DFT results

* AuPd2CuSn2 (space group P3m1), -0.5% uniaxial strain along [1-100]: GAM volume per atom 17.7 Å3/atom
* trigonal Cu3AlGa2Te6 (space group P31m): PET-MAD-S 1.6 (machine-learned potential) volume per atom 27.6 Å3/atom
* tetragonal Sc4In2GaN7 (space group I4mm): DFT (r2SCAN) volume per atom 11.6 Å3/atom
* orthorhombic Ge2PbC2 (space group Ima2): DFT (r2SCAN) volume per atom 17.5 Å3/atom
* monoclinic PtTaBr6 (space group C2/m): rev-vdW-DF2 volume per atom 29.3 Å3/atom
* tetragonal Be2GeSiAs4 (space group I-4): PET-OMat-S (machine-learned potential) volume per atom 19.8 Å3/atom
* tetragonal TaMn4Al3 (space group P4/mmm): hybrid DFT (HSE06) (remark: doubtful) volume per atom 15.7 Å3/atom
* orthorhombic In2AlNSb2 (space group F222): DFT (PBEsol) volume per atom 21.3 Å3/atom
* orthorhombic TaCoIr (space group Pmma): DFT (r2SCAN) volume per atom 14.0 Å3/atom
* trigonal NbW2S8 (space group P-3m1): rev-vdW-DF2 volume per atom 23.8 Å3/atom
* trigonal VTi2Si2C5 (space group P3m1), +1.5% biaxial strain in the (11-20) plane: hybrid DFT (HSE06) (remark: doubtful) volume per atom 11.8 Å3/atom
* tetragonal CeNiAs2 (space group P4/nmm): PET-OMat-S (machine-learned potential) volume per atom 19.0 Å3/atom
* Pb6Cd4Se4TeS5 (space group Pm): DFT (PBEsol) volume per atom 25.0 Å3/atom
* L12 VRh3, -0.8% biaxial strain in the (001) plane: DFT (r2SCAN) volume per atom 13.4 Å3/atom [experiment: unstrained VRh3 (Pm-3m): volume 13.55 Å³/atom (diffraction)]
* trigonal Hg4Zn2S3Te3 (space group P3m1), at 4.5 GPa: SOGGA volume per atom 25.4 Å3/atom
* rhombohedral Sr4Pd2Au (space group R-3m): DFT (PBEsol) volume per atom 29.0 Å3/atom
* TiAgGa (space group P63/mmc), +1% biaxial strain in the (0001) plane: DFT (PBEsol) volume per atom 16.1 Å3/atom
* Ti3CoS6 (space group R-3): DFT (PBEsol) volume per atom 15.6 Å3/atom
* InGaAlS3 (space group Cm): rev-vdW-DF2 volume per atom 23.3 Å3/atom
* CsCl-type MgO, at 12 GPa: TPSS volume per atom 8.6 Å3/atom [experiment: MgO (Fm-3m) at ambient pressure: volume 9.34 Å³/atom (296 K, diffraction)]
* Ti4MoCN2 (space group P-6m2): DFT (PBEsol) volume per atom 11.3 Å3/atom
* triclinic Ba6FeCoC8 (space group P-1): DFT (r2SCAN) volume per atom 21.3 Å3/atom
* PbOsF6 (space group R-3m): DFT (r2SCAN) volume per atom 13.7 Å3/atom
* trigonal GaAs5Se6Te3 (space group P3m1), -1.5% biaxial strain in the (0001) plane: MACE-MPA-0+D3(BJ) (machine-learned potential) volume per atom 23.8 Å3/atom
* rhombohedral Al2B3N3P2 (space group R3m): vdW-DF2 volume per atom 11.4 Å3/atom
* rhombohedral Ca2AuO2Cl (space group R-3m), +2% biaxial strain in the (0001) plane: MS0 volume per atom 19.8 Å3/atom
* Ga5AlAs4Sb2 (space group P3m1): DFT (r2SCAN) volume per atom 24.8 Å3/atom
* C12Cl8N4S2 (space group C2/m): vdW-DF-C09 (remark: doubtful: it relaxed to a cell whose proportions differ from the given one's by over 8%) volume per atom 15.6 Å3/atom
* trigonal Sn3S4Te2 (space group P3m1), -1% biaxial strain in the (0001) plane: r²SCAN+D3(BJ) volume per atom 25.7 Å3/atom
* triclinic SnSi3As4S4 (space group P1): PET-OMat-S+D3(BJ) (machine-learned potential) volume per atom 23.8 Å3/atom
* orthorhombic K8AgAuBr6 (space group Immm): PET-OMAD-S (machine-learned potential) volume per atom 36.0 Å3/atom
* trigonal Mo2TiSiC4 (space group P3m1): PET-MAD-S 1.6 (machine-learned potential) volume per atom 12.2 Å3/atom